Simulation summary

Compound, Space group, System, Theory, Remark, Result, experiment
MgSnSeO6, P312, -, LDA, -, electron band mass 0.34 mₑ, -
AgAuCdSiS4, I-4, -, HSE06, -, calculated density 5.356 g cm⁻³; average nearest-neighbor distance ⟨d_NN⟩ 2.294 angstrom; lattice parameter a 5.575 angstrom; c 11.44 angstrom; average distance d_avg from Ag to the 4 nearest atoms 2.556 angstrom; average distance d_avg from Au to the 4 nearest atoms 2.521 angstrom, -
MoCl3, R-3c, -, LDA, "not the ground state; doubtful: a missing or small moment may come from starting with too little spin, or none", formation energy -1.0 eV atom⁻¹, "MoCl3 (phase not stated): formation enthalpy = -403.3 kJ/mol, or -1.045 eV/atom"
TiW3, P2/m, -, r²SCAN, -, lattice parameter a 2.770 angstrom; length of lattice vector b 4.465 angstrom; c 5.218 angstrom; calculated density 15.69 g cm⁻³; average nearest-neighbor distance ⟨d_NN⟩ 2.704 angstrom; conventional-cell β 100.6 °, -
B1 ZnO, -, (110)-plane biaxial strain: +1.5%, AM05, -, mean atomic volume 10 Å³/atom, "unstrained ZnO (P63mc): volume = 11.90 Å³/atom (293 K, diffraction)"
Cu2CdSnSTe3, Cm, at p = 1 GPa, PBEsol, -, lowest optical-branch frequency at the BZ center (negative for an imaginary mode) 42.47 cm⁻¹, -
Rb5HBr3F, Cm, -, r2SCAN+SOC, -, formation energy -1.8 eV atom⁻¹, -
Nb2V3Ni, R-3m, -, r²SCAN, -, calculated density 7.596 g cm⁻³; average nearest-neighbor distance ⟨d_NN⟩ 2.605 angstrom; lattice parameter a 4.909 angstrom; c 12.48 angstrom; mean Nb-site bond distance (CN = 16) 2.948 angstrom, -
AgTaCl6, R-3, (0001)-plane biaxial strain: +1.5%, r²SCAN, -, mean atomic volume 26 Å³/atom, -
Mg2SeTe, R-3m, at 1 GPa, HSE06, -, calculated E_g (direct) 2.112 eV, -
In3GaP2Sb2, Pmm2, -, vdW-DF-C09, -, formation energy -0.1 eV atom⁻¹, -
Ti3Ir2PdGaAl2, Amm2, -, PBEsol, -, Debye temperature derived from elastic moduli 404.0 K, -
LaAlGe2, P-3m1, -, r²SCAN, -, mean atomic volume 23 Å³/atom, -
GaAlBAs3, Imm2, -, r²SCAN, -, mean atomic volume 20 Å³/atom, -
CsKLuInCl6, R3, -, PBEsol, without LO-TO splitting, highest phonon wavenumber at q = 0 (without LO–TO splitting) 270 cm⁻¹, -
V2MoRh, Fm-3m, -, r²SCAN, doubtful, mean carrier speed at the Fermi energy 2.653 10⁵ m/s, -